r²SCAN predicts that Ba3LaNb2O9 (space group #164) has a V/N of 15.6 Å^3/atom. r²SCAN gives Nb3AuZn (space group #198) a V/N of 16.9 Å^3/atom. r2SCAN+U predicts that Sr2CrO4Cl (space group #57) has a V/N of 17.4 Å^3/atom. r2SCAN+U+rVV10 predicts that Rb2MnSnI6 (space group #148) has a V/N of 41.2 Å^3/atom. r²SCAN predicts that LaMgGeSi (space group #141) has a V/N of 22.1 Å^3/atom. r²SCAN gives Ba2Pd8As (space group #38) a V/N of 19.9 Å^3/atom. r²SCAN predicts that Ce6Pd6P17 (space group #217) has a V/N of 19.4 Å^3/atom. In the lab, Ce6Pd6P17 (I-43m) shows a volume of 19.05 Å³/atom (diffraction). r2SCAN+rVV10 predicts that Tl3CrSe3 (space group #11) has a V/N of 26.5 Å^3/atom. r²SCAN gives MgZr6Zn2 (space group C2/m) a V/N of 20.9 Å^3/atom. r²SCAN gives zinc-blende BePo (space group F-43m) a V/N of 25.3 Å^3/atom. r²SCAN predicts that Sc3NiRu2 (space group #123) has a V/N of 16.1 Å^3/atom. r²SCAN gives PbCuOsO5 (space group C2/c) a V/N of 13.4 Å^3/atom.